Calculated properties

At the MS0 level, BaLaPd2P2 (space group P-3m1) (at 6 GPa) shows a density of states within about 0.2 eV of the Fermi level of 0.242 states/eV per atom.

According to DFT-PBEsol, Zn3Mg (space group P63/mmc) (on the lattice of Zn3Al) has a density of states within about 0.2 eV of the Fermi level of 0.305 states/eV per atom.

At the DFT (r2SCAN) level, Cu4Zr3Si2 (space group P-62m) shows a density of states within about 0.2 eV of the Fermi level of 0.349 states/eV per atom.

According to DFT-PBEsol, PtRu (space group P-3m1) (fixed RuNi cell) has a density of states within about 0.2 eV of the Fermi level of 1.069 states/eV per atom, a mean Fermi velocity of 4.219 10⁵ m/s, a Drude plasma energy (mean over directions) of 7.760 eV, a Drude plasma energy (in the basal plane) of 7.993 eV, a Drude plasma energy (along c) of 7.273 eV and a resistivity times mean free path, ρλ (mean over directions) of 4.553 10⁻¹⁶ Ω m².

At the r²SCAN+D3(BJ) level, hcp magnesium (space group P63/mmc) (-3.6% uniaxial deformation along [11-20]) shows a density of states within about 0.2 eV of the Fermi level of 0.349 states/eV per atom, a mean Fermi velocity of 9.467 10⁵ m/s, a Drude plasma energy (mean over directions) of 7.408 eV, a resistivity times mean free path, ρλ (mean over directions) of 10.56 10⁻¹⁶ Ω m² and a uniaxial stress, positive in tension of -2.423 GPa.

At the HISS level, IrNiGeSi (space group Pmc21) shows a density of states within about 0.2 eV of the Fermi level of 0.212 states/eV per atom.

At the DFT (r2SCAN) level, AlPtRhMg (space group F-43m) shows a density of states within about 0.2 eV of the Fermi level of 0.444 states/eV per atom, a mean Fermi velocity of 4.825 10⁵ m/s, a Drude plasma energy (mean over directions) of 5.447 eV and a resistivity times mean free path, ρλ (mean over directions) of 14.23 10⁻¹⁶ Ω m².

At the PBEsol+SOC level, hexagonal palladium silicide shows a density of states within about 0.2 eV of the Fermi level of 0.214 states/eV per atom.

At the hybrid DFT (HSE06) level, In4CuAu (space group I422) shows a density of states within about 0.2 eV of the Fermi level of 0.279 states/eV per atom.

According to WC, Zr4SbC2As (space group P-6m2) (remark: doubtful: the average over energy may be far from the value at the Fermi level itself, and can even change the other way) has a density of states within about 0.2 eV of the Fermi level of 0.522 states/eV per atom.

At the DFT (r2SCAN) level, AlSn3Ca2 (space group Cm) (fixed Ca2Ga3Al cell) shows a density of states within about 0.2 eV of the Fermi level of 0.423 states/eV per atom.

At the DFT (LDA) level, Zn4S2SeTe (space group C2/m) shows a density of states within about 0.2 eV of the Fermi level of 0.191 states/eV per atom.

According to DFT (r2SCAN), Be4NaSb3 (space group R-3m) has a density of states within about 0.2 eV of the Fermi level of 0.083 states/eV per atom.

At the DFT-PBEsol level, AlPtSi (space group P4/nmm) (fixed PtGaSi cell) shows a density of states within about 0.2 eV of the Fermi level of 0.360 states/eV per atom, a Drude plasma energy (mean over directions) of 6.363 eV, a Drude plasma energy (in the basal plane) of 6.774 eV, a Drude plasma energy (along c) of 5.450 eV, a resistivity times mean free path, ρλ (mean over directions) of 11.03 10⁻¹⁶ Ω m² and a resistivity times mean free path, ρλ (in the basal plane) of 9.646 10⁻¹⁶ Ω m².

At the DFT (r2SCAN) level, Ti2CSb (space group R-3m) shows a density of states within about 0.2 eV of the Fermi level of 0.808 states/eV per atom, a mean Fermi velocity of 3.978 10⁵ m/s, a Drude plasma energy (mean over directions) of 5.441 eV, a Drude plasma energy (in the basal plane) of 6.173 eV, a Drude plasma energy (along c) of 3.548 eV and a resistivity times mean free path, ρλ (mean over directions) of 8.627 10⁻¹⁶ Ω m².

At the rev-vdW-DF2 level, Ga3NPAs (space group P3m1) (external pressure of 10 GPa) shows a density of states within about 0.2 eV of the Fermi level of 0.085 states/eV per atom.

According to hybrid DFT (HSE06), Ti3Cu (space group P4/mmm) has a density of states within about 0.2 eV of the Fermi level of 0.425 states/eV per atom.

In the lab, unstrained Ag (Fm-3m) shows a plasma energy of 9.01 eV (Drude fit by eye to infrared optical constants). According to TPSS, Ag (space group Fm-3m) (-1% uniaxial strain along [110]) has a density of states within about 0.2 eV of the Fermi level of 0.267 states/eV per atom, a mean Fermi velocity of 14.13 10⁵ m/s, a Drude plasma energy (mean over directions) of 9.127 eV and a resistivity times mean free path, ρλ (mean over directions) of 8.498 10⁻¹⁶ Ω m².

At the DFT (r2SCAN) level, In4Cu2Ni (space group R-3m) (under biaxial strain of +3% in the (0001) plane) shows a density of states within about 0.2 eV of the Fermi level of 0.427 states/eV per atom and a mean in-plane stress, positive in tension of 3.007 GPa.

According to r²SCAN+SOC, InCu2Au3 (space group P-6m2) (remark: doubtful) has a density of states within about 0.2 eV of the Fermi level of 0.255 states/eV per atom.

At the v2-sregTM level, MoWN (space group C2/m) shows a density of states within about 0.2 eV of the Fermi level of 0.538 states/eV per atom.

According to hybrid DFT (HSE06), Ca2Bi3 (space group Immm) has a density of states within about 0.2 eV of the Fermi level of 0.347 states/eV per atom.

At the DFT-PBEsol level, Zr3Hg (space group Pm-3n) shows a density of states within about 0.2 eV of the Fermi level of 0.777 states/eV per atom, a shear modulus (Hill average) of 65.88 GPa, a Young's modulus (Hill average) of 166.4 GPa, an elastic constant C11 of 236.2 GPa, an elastic constant C12 of 57.18 GPa and an elastic constant C44 of 53.57 GPa.

According to optB86b-vdW, Sr6AgN (space group C2/m) has a density of states within about 0.2 eV of the Fermi level of 0.798 states/eV per atom.